Calculated properties

| Crystal | Symmetry | Method | Result | experiment |
|---|---|---|---|---|
| CsBiS2 | P21/m | r²SCAN+rVV10 | magnetic moment 0.00 μB per atom | - |
| layered antiperovskite Li7O2Br3 | I4/mmm | PBE | volume 14.3 Å³ per atom | volume 14.66 Å³/atom (diffraction) |
| Fe2Co4AlSi | P4/mmm | r²SCAN | largest atomic moment 3.03 μB; magnetisation 1.44 T; size of the spin polarisation at Fermi level 100 %; lead of parallel spins over the best other order 133 meV per magnetic atom | Co2FeAl0.5Si0.5 (alloy, Heusler, Fm-3m): saturation moment per atom 1.38 μB (epitaxial film, low temperature, SQUID magnetometry) |
| tetragonal AlSi<sub>7</sub> | I-42m | PBE | magnetic moment 0.00 μB per atom | - |
| rhombohedral CoFe<sub>2</sub>TiO<sub>6</sub> | R3 | r²SCAN+U | magnetic moment 0.70 μB per atom | - |
| Sn16ICl8F55 | P4mm | r²SCAN+rVV10 | volume 17.0 Å³ per atom | - |
| orthorhombic Li<sub>3</sub>NO<sub>4</sub> | Pmn2<sub>1</sub> | r²SCAN | formation energy -1.33 eV per atom | - |
| InRhO<sub>3</sub> perovskite | - | r²SCAN+rVV10 | density 8.07 g/cm³; energy above competing phases 40 meV/atom; cohesive energy 4.79 eV/atom | - |